Computed values

hexagonal NiSe in P63/mmc by vdW-DF2 => volume 18 Å³/atom [experiment: volume = 15.51 Å³/atom (diffraction)]
rhombohedral trinickel disulfide by DFT (PBEsol) => volume 13 Å³/atom [experiment: volume = 13.60 Å³/atom (diffraction)]